Calculated properties

[HSE06] Li2Al2SeTe3 (C2) (remark: doubtful: it includes the strain energy of another functional's geometry): E_f = -0.95 eV per atom
[HSE06] Al7PSb6 (I-4m2): computed VBM–CBM gap = 1.45 eV
[vdW-DF3-opt1] Y3O2 (yttrium oxide) (R-3m), lattice parameters set to Y3N2 values: computed VBM–CBM gap = 0.00 eV
[PET-MAD-S 1.6 (machine-learned potential)] Pb3HgTe4 (lead mercury telluride) (R-3m) (remark: doubtful: the cell is unstable against strain in DFT): c11 = 47.69 GPa, c12 = 40.49 GPa, c13 = 32.10 GPa, c33 = 57.63 GPa, c44 = 4.33 GPa
[PET-OMat-S (machine-learned potential)] intermetallic Ta3Mo5 (Imm2), under biaxial strain of +2% in the (100) plane: volume = 17.0 Å3/atom
[HSE06+D3] C2N2Te (Cmce), P = 1.5 GPa: computed smallest valence-to-conduction band gap at the same k-point = 4.087 eV, mh* (harmonic average over directions) = 1.052 m0
[SevenNet-l3i5 (machine-learned potential)] intermetallic ZrCu8 (I4/mmm): volume = 13.2 Å3/atom
[PET-OMAD-S+D3(BJ) (machine-learned potential)] C16H10HgN4S4 (C2), under biaxial strain of -2.4% in the (001) plane: volume = 11.1 Å3/atom [observed: unstrained C16H10HgN4S4 (C2): volume = 12.51 Å³/atom (105 K, diffraction)]
[r²SCAN+D3(BJ)] COTe (R3m), +2% axial strain along [11-20] at fixed cross-section (remark: doubtful): mh* (harmonic average over directions) = 1.593 m0
[PET-OMat-S (machine-learned potential)] Pd7Ge (Fm-3m): volume = 15.2 Å3/atom
[r²SCAN+D3(BJ)] ScSe3 (scandium selenide) (Cmcm), -2.4% strain applied along the [010] axis: electronic DOS in a window of about ±0.2 eV centered on the Fermi energy = 0.171 states/eV per atom, energy relative to the unstrained structure = 3.604 meV atom⁻¹, uniaxial stress (tension positive) = -2.145 GPa
[r²SCAN] Be4OsGe (beryllium osmium germanide) (F-43m): E_f = -0.18 eV per atom
[PET-OMAD-S (machine-learned potential)] intermetallic WV4 (I4/m), under biaxial strain of +2% in the (001) plane: energy relative to the unstrained structure = 7.401 meV atom⁻¹, average in-plane stress (σxx + σyy)/2 (tensile > 0) = 4.451 GPa
[MS-B86bl] Rh2Pd2SbAs (P4mm), +2% uniaxial strain along [110]: computed VBM–CBM gap = 0.00 eV
[r²SCAN] TlCuTiSe3 (thallium copper titanium selenide) (P2_1/m) (remark: doubtful): mh* (harmonic average over directions) = 0.777 m0
[r²SCAN] Sn4PbSi3 (tin lead silicide) (Amm2): volume = 29.6 Å3/atom
[r²SCAN] ZrNbCN (Pmma), under biaxial strain of +0.5% in the (001) plane: computed VBM–CBM gap = 0.00 eV
[LDA] intermetallic Ru2PtNiAl4 (P4mm): E_f = -0.78 eV per atom
[LDA] Ag3CuTl4Te8 (silver copper thallium telluride) (P-4): computed VBM–CBM gap = 0.00 eV
[LMBJ] MgCdTe2 (magnesium cadmium telluride) (P-4m2): me* = 0.20 m0
[r²SCAN] PbHgTe2 (C2/m): d_min(Te–first shell) = 2.987 Å, largest Te–ligand distance in the first coordination shell = 3.280 Å
[WC] Cs2TlCl5 (cesium thallium chloride) (I4mm), -1.5% strain applied along the [110] axis: me* = 0.72 m0
[r²SCAN+D3(BJ)] C8H10N2O6 (P1) (remark: doubtful: it includes the strain energy of another functional's geometry): E_f = -0.52 eV per atom
[MACE-MPA-0 (machine-learned potential)] LaTaN2O (Fmmm), starting from the C2/m structure: E_f = -2.04 eV per atom